DFT results

At the OFR2 level, Ta₂W₃ in R3̄m shows a density of states within about 0.2 eV of the Fermi level of 0.525 states/eV per atom.
According to PET-OMAD-S (machine-learned potential), Y₃Lu₃WO₁₂ in R3 has a volume of 13.1 Å³ per atom.
According to HSE06+D3, GaS in R3̄m has a volume of 22.1 Å³ per atom. Experimentally, GaS (P63/mmc) has a volume of 21.57 Å³/atom (diffraction).
At the GAM level, Ti₃W₃Si₄ in Amm2 shows a density of states within about 0.2 eV of the Fermi level of 0.645 states/eV per atom.
According to DFT-LDA, AuCd in R-3m (remark: doubtful) has a mean Fermi velocity of 11.90 10⁵ m/s.
According to HSE06 hybrid DFT, AgCuGa in P6̄m2 (remark: without LO-TO splitting) has a highest zone-center phonon of 198 cm⁻¹.
At the DFT-LDA level, InGaAl2N3P in Pm shows a volume of 13.6 Å³ per atom.
According to HSE06 hybrid DFT, ZrSn₃S₈ in R3̄m has a calculated band gap of 1.56 eV.